We ran r²SCAN on the (0 0 1) face of orthorhombic Mo$_3$Ti$_5$ in Pmm2 and found that its CH$_4$ adsorption energy ΔE$_{ads}$ in the molecular state from r2SCAN is -0.10 eV.

We ran HSE on orthorhombic Cl$_2$GeSe in Pnna and found that its theoretical minimum direct energy gap is 3.47 eV and its theoretical band gap in the presence of spin-orbit coupling is 3.41 eV.

When orthorhombic S$_4$SbSc$_5$ in Immm is calculated with r²SCAN, the B$_0$ is 95 GPa.

We ran r2SCAN+rVV10 on tetragonal Br$_2$Cs$_2$K$_2$O in I4/mmm and found that its cell volume per atom is 34.5 Å³ per atom.

When orthorhombic La$_2$Se$_5$Zr in Pnma is calculated with r2SCAN+rVV10, the cell volume per atom is 24.8 Å³ per atom.

We ran a hydrogen-like model (on r2SCAN+rVV10's band mass) on H$_{i}$ in tetragonal Bi$_2$OS$_2$ in P4/nmm (remark: a hydrogen-like estimate) and found that its depth of the deepest CTL from the closest band edge is 0.00 eV and its donor level below the CBM is 0.00 eV.

We ran a hybrid's calculation of manganese's light (HSE06 ΔSCF on r2SCAN+U's structure, scaled to measurement) on trigonal As$_2$CaO$_6$ in P$\bar{3}$1m and found that its photon energy of Mn(II) emission is 2.461 eV.

When the (0 1 2) face of orthorhombic MoSiU in Pnma is calculated with r²SCAN, the work function Φ is 3.69 eV.